First-principles data

Calculations on TaIr in Cmcm with PBEsol yield a computed E$_{gap}$ of 0.00 eV. Calculations on AcAgOSe in P4/nmm (biaxial ε$_{∥}$ = +1%, (110) plane) with r²SCAN+D3(BJ) (remark: without LO-TO splitting) yield a highest Γ-point phonon frequency of 428 cm-1. With HSE06, we obtain for AlBN2 in P3m1 (+4.5% shear strain between [11-20] and [1-100]) a computed E$_{gap}$ of 5.36 eV. Calculations on TaAu in P4/nmm with EAM (force field) (remark: doubtful: it relaxed to a cell whose proportions differ from the given one's by over 8%) yield an atomic volume of 17.6 A^3/atom. With TM, we obtain for ScTa$_{2}$Zn$_{6}$ in P6/mmm an enthalpy of formation of -0.10 eV atom⁻¹. Calculations on HfFe$_{5}$ in F$\bar{4}$3m (+2.4% uniaxial deformation along [110]) with PBEsol+DMFT yield a largest long-lived d-shell local moment in the paramagnetic state of 2.536 Bohr magnetons and a maximum equal-time d-shell moment of 2.769 Bohr magnetons. With DD-RSH-CAM, we obtain for MgCdZnMoO$_{6}$ in R3 a computed E$_{gap}$ of 4.33 eV. Calculations on Lu$_{2}$NiZn in Fm$\bar{3}$m with SOGGA yield an atomic volume of 18.5 A^3/atom. Calculations on MoAl$_{3}$ in P6$_{3}$/mmc with rSCAN yield a density of states within about 0.2 eV of the Fermi energy of 0.683 states/eV per atom. With HSE06, we obtain for 2H-TaTe2 in P63/mmc (remark: doubtful: it includes the strain energy of another functional's geometry) an enthalpy of formation of -0.44 eV atom⁻¹. Calculations on ZrTiGe in I4/mmm with TPSS yield an atomic volume of 17.7 A^3/atom. Calculations on AlB2-type ScB2 in P6/mmm with r2SCAN yield a ρ(300 K) of 8.7 uOhm cm. As measured, it has a resistivity of 15 μΩ cm (295 K). Calculations on CuInSb in Fmmm with PBEsol (remark: without LO-TO splitting) yield a highest Γ-point phonon frequency of 154 cm-1. Calculations on Ni2CuIn in I4/mmm with N12 yield an atomic volume of 12.9 A^3/atom. Calculations on NbPt3 in I4/mmm with r2SCAN yield a computed E$_{gap}$ of 0.00 eV. Calculations on Sc3Pd2Ag in P4/mmm with r²SCAN+rVV10 yield an atomic volume of 18.3 A^3/atom. Calculations on rhombohedral perovskite potassium niobate with r2SCAN yield an atomic volume of 13.0 A^3/atom. In experiments on KNbO3 (P4mm), the volume is 12.98 Å³/atom (diffraction). With HSE06, we obtain for RbScZnBr$_{4}$Cl$_{2}$ in C2 a theoretical density of 3.246 g/cc, a mean nearest-neighbour distance of 2.636 Å, a unit cell dimension a of 6.709 Å, a lattice constant b of 11.73 Å, a cell length c of 7.626 Å and a conventional unit cell angle β of 92.27 °. Calculations on LaHfAs in P4/nmm with HSE06 yield a density of states within about 0.2 eV of the Fermi energy of 0.567 states/eV per atom, a Voigt–Reuss–Hill shear modulus of 41.97 GPa, a Young's modulus (Voigt–Reuss–Hill average) of 108.2 GPa, an elastic constant C$_{11}$ of 135.2 GPa, an elastic constant C$_{12}$ of 76.91 GPa and an elastic constant C$_{13}$ of 49.86 GPa. Calculations on cobalt disilicide in P4/mmm with WC yield a density of states within about 0.2 eV of the Fermi energy of 0.569 states/eV per atom, an average v$_{F}$ of 3.022 10⁵ m/s, a spin polarisation near the Fermi level of -29.61 % and a highest spin magnetic moment among all atomic sites of 0.169 Bohr magnetons. With PBEsol on HSE06 bands + SOC, we obtain for Hf$_{2}$N$_{2}$Se in P$\bar{3}$m1 a 300 K electron mobility averaged over x, y and z of 142.2 cm² V⁻¹ s⁻¹, an in-plane (basal) electron mobility at 300 K of 164.7 cm² V⁻¹ s⁻¹, a μ$_{e}$ along c at 300 K of 97.05 cm² V⁻¹ s⁻¹, an isotropically averaged hole mobility (T = 300 K) of 84.44 cm² V⁻¹ s⁻¹, a hole mobility in the ab plane at 300 K of 107.9 cm² V⁻¹ s⁻¹ and a c-axis μ$_{p}$ at 300 K of 37.51 cm² V⁻¹ s⁻¹. With r2SCAN, we obtain for LiMg$_{3}$Sc$_{4}$Pt$_{4}$ in P$\bar{1}$ a density of states within about 0.4 eV of the Fermi energy of 0.571 states/eV per atom, a Γ-point frequency of the computational cell's topmost phonon branch of 472.4 cm-1 and a mixing enthalpy with respect to Cmcm MgScPt and Cmcm LiScPt of 3.463 meV per atom. Calculations on InAl4PAs4 in R3m (+1% biaxial strain in the (0001) plane) with PBEsol yield a computed E$_{gap}$ of 0.86 eV. With SOGGA11, we obtain for Y$_{3}$PtZn$_{2}$ in P$\bar{3}$m1 an enthalpy of formation of -0.69 eV atom⁻¹. With HSE06, we obtain for Nb$_{2}$Ru in P$\bar{3}$m1 (remark: without LO-TO splitting) a highest Γ-point phonon frequency of 256 cm-1. Calculations on MgIrCuGa in F-43m with r2SCAN yield an atomic volume of 14.0 A^3/atom. With PBEsol, we obtain for B7NP6 in I-4m2 (-3.6% uniaxial strain along [001]) a strain energy E$_{s}$ of 14.51 meV per atom and a uniaxial stress (tension positive) of -11.73 GPa. With HISS, we obtain for Ti$_{6}$Cd$_{2}$Cu in Fmmm (uniaxial strain ∥ [010]: +2.25%, transverse dimensions constant) a computed E$_{gap}$ of 0.00 eV. With r²SCAN+D3(BJ), we obtain for Sb2S2Te in R-3m a computed min. direct gap of 0.970 eV. Calculations on Sr4ZnAu in P4/mmm with HSE06 yield an atomic volume of 40.4 A^3/atom. With PBEsol+D3(BJ), we obtain for wurtzstannite CZTSe (remark: doubtful: it includes the strain energy of another functional's geometry) an enthalpy of formation of -0.28 eV atom⁻¹. Experimentally, Cu2ZnSnSe4 (I-4) has a formation enthalpy of -392 kJ/mol (calorimetry of direct synthesis from the elements). Calculations on Mg$_{2}$CdHg$_{4}$S$_{7}$ in R3m (biaxial ε$_{∥}$ = +1.5%, (0001) plane) with PBEsol (remark: without LO-TO splitting) yield a highest Γ-point phonon frequency of 363 cm-1.